Simulation summary

ScZr$_{2}$Rh$_{4}$Zn (R$\bar{3}$m, #166), Li substitutional on Zn ($\mathrm{Li_{Zn}}$), substituted fraction x = 1/4 by DFT-r2SCAN => DOS within ~0.4 eV of E$_{F}$ 0.510 states/eV per atom
wurtzite GaP (P6$_{3}$mc, #186), Ni substitutional on Ga ($\mathrm{Ni_{Ga}}$), substituted fraction x = 1/18 by HSE06+SOC => computed largest energy gap near the Fermi level 0.898 eV, maximum absolute site-resolved orbital moment m$_{orb}$ 0.143 μ_B [experiment: GaP (P63mc): band gap 2.19 eV (nanostructure, film, 10 K, photoluminescence excitation)]
Ru$_{5}$Pt (P$\bar{6}$2m, #189), Ir substitutional on Ru ($\mathrm{Ir_{Ru}}$) (next to 3 Pt and 9 Ru), substituted fraction x = 1/30 by DFT-r2SCAN => substitution energy E$_{sub}$ 0.03 eV
In2Ga2N3As (R3m), Pb substituting for In (4-fold site), 1 in 8 by MS0 (remark: doubtful: it includes the strain energy of another functional's geometry) => substitution energy E$_{sub}$ 2.08 eV
MnPtPd$_{2}$ (P4/mmm, #123), neutral antisite Pt on the Mn sublattice ($\mathrm{Pt_{Mn}}$), 32-atom host supercell, chemical potentials taken from the elemental phases by SevenNet-l3i5 (machine-learned potential) => E$_{f}$ 1.40 eV
MgRuAs (Pnma), neutral Mg-on-Ru antisite, 24-atom cell, from the pure elements by r2SCAN+SOC (remark: doubtful: it includes the strain energy of another functional's geometry) => E$_{f}$ 0.81 eV
CsMgKTe$_{2}$ (C2/m, #12) by DFT-HSE06 => E$_{form}$ -1.13 eV per atom
(11$\bar{2}$0)-oriented LiAuC$_{2}$ surface (P$\bar{6}$m2, #187), 16.9 Å thick film by HISS+SOC => computed smallest valence-to-conduction band gap at the same k-point 2.129 eV
(001)-oriented BaMgO$_{2}$ surface (Pnma, #62), 12.0 Å thick film by rigid-ion Morse (force field) (remark: doubtful) => surface energy γ 1.06 J m⁻²
(0001)-oriented MgPd$_{6}$Ga$_{8}$ surface (R$\bar{3}$, #148), 10.3 Å thick film by r2SCAN+SOC => workfunction 4.52 eV
Al$_{7}$P$_{2}$As$_{3}$Sb$_{2}$ (R3m, #160), neutral vacancy on the Al sublattice ($\mathrm{V_{Al}}$) (site 4 of 7), 56-atom host supercell, chemical potentials taken from the elemental phases by DFT (LDA) (remark: doubtful: it includes the strain energy of another functional's geometry) => E$_{f}$ 4.01 eV
ZrVO4 (C2/m) by DFT-PBEsol => G$_{H}$ 47.73 GPa, VRH-averaged elastic modulus E 129.1 GPa, largest local spin magnetic moment μ$_{spin}$ 0.749 μ_B, Hill-averaged Poisson ratio 0.353
W$_{2}$S$_{3}$Te (Cm, #8), 2D sheet, 3 layers thick by DFT (LDA) (remark: doubtful: so small a gap may close between the k-points) => computed electronic band gap 0.03 eV
Ta$_{2}$Nb$_{2}$MoP$_{5}$ (P$\bar{6}$m2, #187), neutral interstitial Mo ($\mathrm{Mo_{i}}$), supercell size: 30 atoms by optB88-vdW => DOS within ~0.4 eV of E$_{F}$ 0.428 states/eV per atom
(100)-oriented Hf$_{4}$TiN$_{5}$ surface (I4/m, #87), 7.0 Å thick film by DFT-HSE06 => computed electronic band gap 0.00 eV
MgAu$_{5}$As (P4/mmm, #123), Zn substitutional on Au ($\mathrm{Zn_{Au}}$) (10-fold site), substituted fraction x = 1/20 by r2SCAN+rVV10 (remark: doubtful: it includes the strain energy of another functional's geometry) => substitution energy E$_{sub}$ -0.25 eV
LaYBi (P4/nmm, #129) by r2SCAN+D3(BJ)+SOC => computed electronic band gap 0.00 eV
SnPS$_{3}$ (R$\bar{3}$, #148), 2D sheet, 2 layers thick by rev-vdW-DF2 => energy of cleavage 0.26 J m⁻²
SrCuPtGe2 (I-4m2), (100) surface, 12.9 Å film by PET-OMAD-S (machine-learned potential) => surface energy γ 0.88 J m⁻²
La$_{2}$PTe (R$\bar{3}$m, #166), neutral H in an interstitial position ($\mathrm{H_{i}}$), supercell size: 28 atoms by DFT-r2SCAN => DOS within ~0.4 eV of E$_{F}$ 0.371 states/eV per atom
(11$\bar{2}$0)-oriented SrAu$_{2}$AgZn$_{2}$ surface (P$\bar{3}$m1, #164), 6.7 Å thick film by DFT-HSE06 (remark: doubtful) => DOS within ~0.2 eV of E$_{F}$ 0.232 states/eV per atom
TiGa (P$\bar{1}$, #2), neutral H in an interstitial position ($\mathrm{H_{i}}$), supercell size: 32 atoms by DFT-HSE06 => DOS within ~0.4 eV of E$_{F}$ 0.511 states/eV per atom
TaMo$_{2}$C$_{2}$ (C2/m, #12) by HSE12 => cell volume per atom 11.7 Å³ per atom
InAl$_{2}$P$_{2}$As (I$\bar{4}$m2, #119) by DFT-HSE06 => computed electronic band gap 2.18 eV